{"formula": "chalcopyrite CdGeAs2", "sg": "I-42d", "xc": "PBE0", "remark": "doubtful: the cell isn't fully relaxed", "calculated maximum bandgap in the neighbourhood of the Fermi energy [eV]": 1.323, "calculated HOMO-LUMO energy gap ΔEHL [eV]": 1.323, "experiment": "band gap 0.53 eV (chalcopyrite, 298 K)"}
{"formula": "trigonal Mn2 O6 Ti1", "sg": "P-31m", "case": "neutral O interstitial, supercell size: 27 atoms", "xc": "MS-B86bl", "remark": "not the ground state", "calculated maximum bandgap in the neighbourhood of the Fermi energy [eV]": 1.295, "calculated HOMO-LUMO energy gap ΔEHL [eV]": 1.295}
{"formula": "cubic O2 Zn1", "sg": "Pa-3", "case": "Pb on the Zn site, substitution level 1/16", "xc": "LDA+U", "calculated maximum bandgap in the neighbourhood of the Fermi energy [eV]": 2.199, "calculated HOMO-LUMO energy gap ΔEHL [eV]": 2.199, "experiment": "O2 Zn1 (Pa-3): band gap 4.6 eV (nanostructure, optical absorption)"}
{"formula": "monoclinic Ag1 Bi1 Se3 Sr1", "sg": "P21/m", "xc": "HSE06", "calculated maximum bandgap in the neighbourhood of the Fermi energy [eV]": 1.514, "calculated HOMO-LUMO energy gap ΔEHL [eV]": 1.514}
{"formula": "ramsdellite TiO2", "xc": "r²SCANh", "calculated maximum bandgap in the neighbourhood of the Fermi energy [eV]": 3.817, "calculated HOMO-LUMO energy gap ΔEHL [eV]": 3.817, "experiment": "TiO2 (anatase, I41/amd): band gap 3.2 eV (bulk value)"}
{"formula": "wurtzite ZnSe", "sg": "P63mc", "case": "Ta substituting for Zn, 4.17% Ta", "xc": "HSE06", "remark": "doubtful: the cells may differ in a second way, such as a distortion that only some of them made, so their differences needn't come from the stated change", "calculated maximum bandgap in the neighbourhood of the Fermi energy [eV]": 1.338, "experiment": "undoped ZnSe (wurtzite, P63mc): band gap 2.83 eV (300 K)"}
{"formula": "tetragonal ordered NbGa1.5Al1.5", "sg": "P-4m2", "case": "neutral Ga antisite on the Nb site, supercell size: 32 atoms", "xc": "B1WC", "remark": "doubtful", "calculated maximum bandgap in the neighbourhood of the Fermi energy [eV]": 0.331, "calculated HOMO-LUMO energy gap ΔEHL [eV]": 0.331}
{"formula": "YAP (YAlO3)", "case": "Ti on the Al site, substitution level 1/8", "xc": "HSE06", "calculated maximum bandgap in the neighbourhood of the Fermi energy [eV]": 3.306, "calculated HOMO-LUMO energy gap ΔEHL [eV]": 2.801, "total spin moment ms of the cell [μ_B]": 1, "maximum site-projected spin moment [μ_B]": 0.714}